Formula & Space group & Case & Functional & Result & experimental value \\
\hline
CsZn2BO3Cl2 & R32 & -0.5% biaxial strain in the (0001) plane & HSE06 & lattice constant a 4.974 Å; lattice constant c 29.37 Å; density 3.114 g/cm³; mean distance to the nearest neighbour 1.932 Å; shortest distance from Cs to its first shell of neighbours 3.443 Å; longest distance from Cs to its first shell of neighbours 3.443 Å & - \\
Sc$_3$NiGa$_2$Al$_3$ & P$\bar{6}$2m, no. 189 & - & r²SCAN & lattice constant a 6.618 Å; lattice constant c 4.032 Å; density 4.494 g/cm³; mean distance to the nearest neighbour 2.615 Å & - \\
27R-SiC & - & -3% uniaxial strain along [1-100] & HSE06 & lattice constant a 3.010 Å; lattice constant c 68.02 Å; density 3.307 g/cm³; mean distance to the nearest neighbour 1.853 Å; shortest distance from Si to its first shell of neighbours 1.852 Å; longest distance from Si to its first shell of neighbours 1.888 Å & unstrained SiC (27R, R3m): a = 3.08, c = 68 Å, density = 3.21 g/cm³ \\
Cs2Na3H5 & C2/m & - & r²SCAN & lattice constant a 13.33 Å; lattice constant b 3.956 Å; lattice constant c 9.397 Å; density 2.741 g/cm³; mean distance to the nearest neighbour 2.481 Å; β of the conventional cell 123.8 ° & - \\
CsInBr$_3$ & Imm2, no. 44 & - & r²SCAN & lattice constant a 9.326 Å; lattice constant b 14.79 Å; lattice constant c 6.521 Å; density 3.600 g/cm³; mean distance to the nearest neighbour 2.802 Å; shortest distance from Cs to its first shell of neighbours 3.654 Å & - \\
Mo4Ir3Pt & Cmm2 & - & r²SCAN & lattice constant a 5.501 Å; lattice constant b 8.880 Å; lattice constant c 4.851 Å; density 16.19 g/cm³; mean distance to the nearest neighbour 2.707 Å & - \\
BeO & P42/mnm & +4.5% biaxial strain in the (110) plane & r²SCAN & lattice constant a 4.660 Å; lattice constant c 2.804 Å; density 2.734 g/cm³; mean distance to the nearest neighbour 1.663 Å; shortest distance from Be to its first shell of neighbours 1.646 Å; longest distance from Be to its first shell of neighbours 1.700 Å & unstrained BeO (beta, tetragonal, P42/mnm): density = 2.69 g/cm³; unstrained BeO (β, P42/mnm): a = 4.75, c = 2.74 Å \\
CdHgZn$_2$Se$_4$ & Cm, no. 8 & +1% uniaxial strain along [100] & HSE06 & lattice constant a 15.64 Å; lattice constant b 4.168 Å; lattice constant c 7.280 Å; density 6.026 g/cm³; mean distance to the nearest neighbour 2.524 Å; shortest distance from Cd to its first shell of neighbours 2.637 Å & - \\
Ba$_2$SrCu$_3$O$_6$ & C2/m, no. 12 & +1.6% biaxial strain in the (100) plane & r²SCAN & lattice constant a 9.204 Å; lattice constant b 5.674 Å; lattice constant c 6.789 Å; density 6.088 g/cm³; mean distance to the nearest neighbour 2.162 Å; shortest distance from O to its first shell of neighbours 1.988 Å & - \\
ordered Mg$_{0.5}$Cd$_{0.5}$O & R$\bar{3}$m, no. 166 & +2% biaxial strain in the (0001) plane & r²SCAN & lattice constant a 3.203 Å; lattice constant c 15.54 Å; density 6.087 g/cm³; mean distance to the nearest neighbour 2.214 Å; shortest distance from O to its first shell of neighbours 2.167 Å; longest distance from O to its first shell of neighbours 2.357 Å & - \\
Ta$_5$Ru & C2/m, no. 12 & +3% uniaxial strain along [010] & r²SCAN & lattice constant a 10.20 Å; lattice constant b 3.341 Å; lattice constant c 6.444 Å; density 16.09 g/cm³; mean distance to the nearest neighbour 2.791 Å; shortest distance from Ta to its first shell of neighbours 2.786 Å & - \\
8H-ZnS & - & - & r²SCAN & lattice constant a 3.809 Å; lattice constant c 24.91 Å; density 4.134 g/cm³; mean distance to the nearest neighbour 2.333 Å; shortest distance from S to its first shell of neighbours 2.333 Å; longest distance from S to its first shell of neighbours 2.338 Å & a = 3.82, c = 24.96 Å (8H); ZnS (phase not stated): density = 4.088 g/cm³ (single crystal, 300 K) \\
C & Fd$\bar{3}$m, no. 227 & - & r²SCAN & lattice constant a 3.563 Å; density 3.527 g/cm³; mean distance to the nearest neighbour 1.543 Å; shortest distance from C to its first shell of neighbours 1.543 Å; longest distance from C to its first shell of neighbours 1.543 Å & a = 3.57 Å (diamond), density = 3.51 g/cm³ (diamond, 298 K, type I) \\
Al2NP & Pmn21 & - & r²SCAN & lattice constant a 3.424 Å; lattice constant b 6.170 Å; lattice constant c 5.534 Å; density 2.810 g/cm³; mean distance to the nearest neighbour 2.016 Å; shortest distance from Al to its first shell of neighbours 1.910 Å & - \\
InGaZnO$_4$ & R3m, no. 160 & -1% biaxial strain in the (0001) plane & r²SCAN & lattice constant a 3.286 Å; lattice constant c 26.05 Å; density 6.419 g/cm³; mean distance to the nearest neighbour 1.982 Å; shortest distance from O to its first shell of neighbours 1.897 Å; longest distance from O to its first shell of neighbours 2.187 Å & InGaZnO4 (amorphous): density = 5.9 g/cm³ (film, X-ray reflectivity) \\
Zr$_3$SSe$_5$ & P3m1, no. 156 & - & r2SCAN+D3(BJ) & lattice constant a 3.768 Å; lattice constant c 18.35 Å; density 5.157 g/cm³; mean distance to the nearest neighbour 2.661 Å; shortest distance from Zr to its first shell of neighbours 2.569 Å; longest distance from Zr to its first shell of neighbours 2.700 Å & - \\
LaY$_3$Sb$_2$Se$_2$ & Pm, no. 6 & -1% biaxial strain in the (100) plane & r²SCAN & lattice constant a 7.478 Å; lattice constant b 4.267 Å; lattice constant c 7.391 Å; density 6.017 g/cm³; mean distance to the nearest neighbour 2.978 Å; shortest distance from Sb to its first shell of neighbours 3.021 Å & - \\
ZnNbF$_6$ & P312, no. 149 & at 20 GPa & r²SCAN & lattice constant a 4.568 Å; lattice constant c 4.614 Å; density 5.422 g/cm³; mean distance to the nearest neighbour 1.939 Å; shortest distance from Nb to its first shell of neighbours 1.946 Å; longest distance from Nb to its first shell of neighbours 1.946 Å & - \\
Sr$_2$ZnAlIn$_2$ & P1, no. 1 & - & r²SCAN & lattice constant a 4.853 Å; lattice constant b 6.283 Å; lattice constant c 6.237 Å; density 5.112 g/cm³; mean distance to the nearest neighbour 2.991 Å; mean distance from Zn to its 4 nearest neighbours 2.832 Å & - \\
hexagonal MnCoGe & P63/mmc & - & r²SCAN & lattice constant a 4.068 Å; lattice constant c 5.323 Å; density 8.120 g/cm³; mean distance to the nearest neighbour 2.453 Å & a = 4.067, c = 5.284 Å (neutron diffraction) \\
BaPb3S4 & Cmmm & +1.6% uniaxial strain along [010] & r²SCAN & lattice constant a 8.598 Å; lattice constant b 12.37 Å; lattice constant c 4.302 Å; density 6.442 g/cm³; mean distance to the nearest neighbour 3.027 Å; shortest distance from Pb to its first shell of neighbours 2.987 Å & - \\
GeBiTe$_2$Se & C2, no. 5 & +0.5% biaxial strain in the (001) plane & r2SCAN+D3(BJ) & lattice constant a 7.246 Å; lattice constant b 12.45 Å; lattice constant c 7.210 Å; density 6.291 g/cm³; mean distance to the nearest neighbour 2.588 Å; shortest distance from Ge to its first shell of neighbours 2.382 Å & - \\
ZrIBr2 & Ama2 & - & r2SCAN+D3(BJ) & lattice constant a 6.302 Å; lattice constant b 6.849 Å; lattice constant c 12.52 Å; density 4.647 g/cm³; mean distance to the nearest neighbour 2.750 Å; mean distance from I to its 2 nearest neighbours 2.894 Å & - \\
BaMg$_2$Au & R3m, no. 160 & - & r²SCAN & lattice constant a 4.842 Å; lattice constant c 17.88 Å; density 5.255 g/cm³; mean distance to the nearest neighbour 2.963 Å & - \\